First-principles data

r²SCAN+D3(BJ)-ATM gives ordered Cd<sub>0.4</sub>Hg<sub>0.2</sub>Zn<sub>0.4</sub>S(0 1 0) surface [Cm] (4.0 Å thin film) a calculated band gap of 2.39 eV. PBEsol+DMFT predicts that Zr<sub>3</sub>NbC<sub>2</sub>N<sub>2</sub>(11-20) surface [P-6m2] (4.8 Å thin film) has a calculated band gap of 0.00 eV. DD-RSH-CAM predicts that BaMgZr2O6 [I-42m] has a calculated band gap of 6.23 eV. vdW-DF gives PtPd<sub>3</sub>P [C2/m] a calculated band gap of 0.00 eV. N12-SX predicts that Mg<sub>2</sub>CdSe<sub>3</sub>(0 1 0) surface [Cc] (12.7 Å thin film) has a calculated band gap of 3.20 eV. r²SCAN+D3(BJ)-ATM gives strontium metasilicate [Pna2<sub>1</sub>] a calculated band gap of 5.01 eV. vdW-DF predicts that ScInZnSe<sub>3</sub>(1 1 0) surface [Cmcm] (7.5 Å thin film) has a calculated band gap of 1.96 eV. HSE predicts that K<sub>2</sub>TeBr<sub>4</sub>I<sub>2</sub>(0 0 1) surface [C2/m] (6.4 Å thin film) has a calculated band gap of 2.74 eV. HSE gives EuCuGa<sub>3</sub>(1 0 0) surface [I4mm] (8.4 Å thin film) (remark: not the ground state) a calculated band gap of 0.00 eV. GGA-PBEsol predicts that hexagonal FeGe [P6/mmm] has a calculated band gap of 0.00 eV. As measured, FeGe (P6/mmm) has a band gap of 0 eV (hexagonal kagome (CoSn type), metallic, no gap). DFT-LDA gives SrAu<sub>2</sub>AgZn<sub>2</sub>(11-20) surface [P-3m1] (8.9 Å thin film) a calculated band gap of 0.00 eV. BEEF-vdW predicts that SrPtSn3 [Fmm2] has a calculated band gap of 0.00 eV.